DFT results

compound; space group; case; functional; theoretical bandgap energy [eV]; observed
Si2N2O; Cmc21; -; GGA-PBEsol; 4.9; -
magnesium silicon nitride; R3m, no. 160; -; GW (G₀W₀@PBE); 3.1; MgSiN2 (wurtzite-type superstructure, orthorhombic, Pna21): band gap 5.6 eV (powder, X-ray absorption and emission spectroscopy)
AlBN₂; P4̄m2, no. 115; +1.2% shear strain between [100] and [001]; GW (G₀W₀@PBE); 4.5; -
Mn₃CuZn₄; Im3̄m, no. 229; -; DFT-LDA; 0.0; -
ZrTaB₂; P4/mmm, no. 123; -; GGA-PBEsol; 0.0; -
lithium nitrate; R3̄c, no. 167; +0.75% uniaxial strain along [11-20]; HSE06@PBE; 5.2; -
NbTiSiGe; Pmmm, no. 47; on the lattice of ZrTiSiGe; GGA-PBE; 0.0; -
MoSTe; R3m, no. 160; at 1 GPa; GW (G₀W₀@PBEsol); 0.6; -